DFT results

formula; symmetry; system; functional; remark; result; measured
Zn5Al2S8 (zinc aluminum sulfide); I-4m2; -; HSE06; -; calculated E_g (direct) 3.55 eV; -
CuAu2VTe4 (copper gold vanadium telluride); P-42m; -; r²SCAN+rVV10; -; cell volume per atom 28 Å3/atom; -
(CH6N3)(N3O4); P-1; -; r²SCAN+rVV10; -; "mass density 1.82 g/cm3; decomposition energy (negative if stable) 448 meV per atom; E_coh 3.92 eV atom⁻¹"; -
double perovskite Ba2ZnMoO6; -; -; AFQMC on cohesion (with the RPA's size correction); -; "AFQMC cohesive energy 5.39 eV atom⁻¹; relative correlation contribution to the cohesive energy 47.8 %"; -
RbCuZrS3 (rubidium copper zirconium sulfide); Cmcm; -; r²SCANh; -; calculated E_g 1.5 eV; band gap 1.44 eV (diffuse reflectance)
Sc5As4Te; R-3m; -; r2SCAN; the crystal is unstable; energy released on H2 uptake 0.58 eV per molecule; -
Hf3ZrO8 (hafnium zirconium oxide); I-42m; -; r2SCAN; -; total magnetic moment per atom 0.0 μ_B/atom; -
Ti-Zn-In compound Ti2Zn2In; Cmmm; -; r2SCAN; -; "mass density 6.85 g/cm3; decomposition energy (negative if stable) 41 meV per atom; E_coh 3.18 eV atom⁻¹; total DOS at the Fermi energy 0.41 per eV per atom"; -
Sc2GeN; P63/mmc; -; r²SCAN+rVV10; -; total magnetic moment per atom 0.0 μ_B/atom; -
SbPO2F6; P-1; -; HSE06; -; calculated E_g (direct) 6.95 eV; -
LaPt2GaSi (lanthanum platinum gallium silicide); P4/nmm; -; r2SCAN; -; "mass density 11.05 g/cm3; decomposition energy (negative if stable) -16 meV per atom; E_coh 5.71 eV atom⁻¹; total DOS at the Fermi energy 0.52 per eV per atom"; -
cryolite (Na3AlF6); -; -; r²SCAN+rVV10; -; bulk elastic modulus 64 GPa; -
Fe9O10 (iron oxide); P-1; -; HSE06; -; "calculated E_g (direct) 1.82 eV; mass density 5.62 g/cm3; decomposition energy (negative if stable) 40 meV per atom"; -
Pr2Pd3P4; P-4m2; -; r2SCAN; -; cell volume per atom 19 Å3/atom; -
Sc-Fe-Al compound Sc4FeAl3; P4/mmm; -; r2SCAN; the magnetic order is undecided; "largest atom-resolved magnetic moment 2.05 μB; magnetization 0.00 T; Fermi-level spin polarization magnitude 0.00 %; energetic preference for ferromagnetism over the lowest-lying alternative ordering -4 meV per magnetic atom"; -
Sn2SeS; Pmc21; (011) surface; r²SCAN+rVV10; -; surface formation energy 0.4 J m-2; -